{"compound": "ZrGeO4", "space_group": "C2/c, no. 15", "system": "Hf incorporated on the Zr sublattice, 1-in-4 replacement", "method": "PBE0", "theoretical widest gap near the Fermi level [eV]": 6.600, "theoretical gap between filled and empty levels [eV]": 6.600}
{"compound": "RhSn2", "space_group": "I4/mcm, no. 140", "system": "Ir incorporated on the Rh sublattice, 1-in-8 replacement", "method": "DFT (r2SCAN)", "substitution energy [eV]": 0.5}
{"compound": "Al6P2As3Sb", "space_group": "Pmm2", "system": "neutral As-on-Al antisite (site 4 of 6), 24-atom cell, from the pure elements", "method": "DFT (PBEsol)", "defect formation energy [eV]": 2.3}
{"compound": "hexagonal GaP", "system": "Ni incorporated on the Ga sublattice, 1-in-18 replacement", "method": "HSE06+SOC", "theoretical widest gap near the Fermi level [eV]": 0.898, "largest orbital moment on one atom, in size [μB]": 0.143, "experiment": "GaP (wurtzite, P63mc): band gap = 2.13 eV (nanostructure, 4 K)"}